Simulation summary

crystal; symmetry; case; functional; remark; result; experiment
NbZn₂ intermetallic; Fd3̄m; lattice parameters set to ZrZn₂ values; DFT (r2SCAN); -; "electron-phonon coupling constant λ 0.425; electron mean free path at 300 K 4.747 nm"; -
beryllium difluoride; P6₂22; -; DFT (LDA); -; calculated E_g^dir 7.943 eV; -
TiP-type zirconium monoarsenide; -; under biaxial strain of +2.4% in the (0001) plane; MACE-MPA-0 (machine-learned potential); -; "total energy per atom referenced to zero strain 11.22 meV/atom; average in-plane stress (tensile positive) 3.521 GPa"; -
LiBGeSe₄; I4̄; -; PET-OMat-S+D3(BJ) (machine-learned potential); -; "C44 26.49 GPa; ν (Hill average) 0.301; v_L (polycrystal) 3.618 km/s; transverse sound velocity v_t of the polycrystalline aggregate 1.930 km/s; Debye temperature Θ_D from the average sound velocity 229.3 K"; -
zinc-blende AlP; F-43m; -; GFN1-xTB (tight binding); -; volume per atom 21 Å3/atom; -
GaAlN₂ (gallium aluminum nitride); P3m1; under biaxial strain of +1% in the (112̄0) plane; PBEsol+D3; -; hole conductivity effective mass (directional harmonic mean) 0.560 m0; -
AlB₂N₂P; P3m1; under biaxial strain of +1.5% in the (0001) plane; PBE0; -; calculated E_g^dir 3.046 eV; -
zinc telluride; -; under biaxial strain of +0.8% in the (001) plane; revPBE; without LO-TO splitting; highest-frequency Γ mode without LO–TO splitting 159 cm^-1; unstrained ZnTe (F-43m): highest zone-centre phonon 176.8 cm⁻¹ (inelastic neutron scattering at room temperature)
CaPbSe2; P4/mmm; -; DFT-PBE; doubtful; ΔE_mix vs. Fm3̄m CaSe and Fm3̄m PbSe 9.247 meV/atom; -
SbBN₂; P4̄m2; -; WC; -; "average DOS within approximately ±0.2 eV of the Fermi level 0.550 states/eV per atom; mean Fermi velocity ⟨v_F⟩ 4.190 10⁵ m/s"; -
BN; F-43m; -2% uniaxial strain along [110]; GW (G0W0 from PBE); -; calculated E_g^dir 10.72 eV; BN (hexagonal (h-BN), P63/mmc): smallest direct gap 6.45 eV (film, doped, 300 K, photocurrent excitation spectroscopy)
CdHgSe₂ (cadmium mercury selenide); P4̄m2; -; DFT-PBEsol; -; volume per atom 29 Å3/atom; -
wurtzite GaN; P63mc; -; PBEsol on HSE06 bands + spin-orbit coupling; -; "directionally averaged electron mobility at 300 K 1602 cm2/V·s; in-plane (basal) electron mobility at 300 K 1655 cm2/V·s; c-axis electron mobility at 300 K 1498 cm2/V·s; directionally averaged hole mobility at 300 K 59.85 cm2/V·s; hole mobility perpendicular to the c axis at 300 K 64.88 cm2/V·s; μ_h along c at 300 K 49.77 cm2/V·s"; electron mobility 1200 cm²/(V s) (wurtzite), electron mobility 1250 cm²/(V s) (wurtzite, bulk), electron mobility 0.1 m²/(V s) (wurtzite, 300 K), hole mobility 10 cm²/(V s) (hexagonal, 300 K), hole mobility 0.001 m²/(V s) (298 K, low field), hole mobility 30 cm²/(V s) (wurtzite)
tetragonal strontium acetylide; -; uniaxial strain ε = -2% along [110]; DFT-PBEsol; -; volume per atom 18 Å3/atom; unstrained SrC2 (I4/mmm): volume 19.09 Å³/atom (diffraction)
cubic rhenium(VI) oxide; -; under biaxial strain of -3% in the (111) plane; DFT-PBEsol; -; "mean Fermi velocity ⟨v_F⟩ 8.952 10⁵ m/s; direction-averaged ω_p 5.943 eV; ħω_p,ab 5.851 eV; free-carrier plasma energy in the c direction 6.125 eV; mean ρ_0 × λ over crystal directions 12.66 10⁻¹⁶ Ω m²; ρ_0λ within the basal plane 12.91 10⁻¹⁶ Ω m²"; "ReO3 (Pm-3m): plasma energy 5.5 eV (by Drude analysis of optical data, on a bulk sample); unstrained ReO3 (Pm-3m): plasma energy 5.5 eV"
KYS₂ (potassium yttrium sulfide); R3̄m; under biaxial strain of -1.5% in the (0001) plane; DFT-PBEsol; -; "G_Hill 31.29 GPa; VRH Young's modulus 78.00 GPa; C11 103.1 GPa; C12 29.60 GPa; C13 28.33 GPa"; -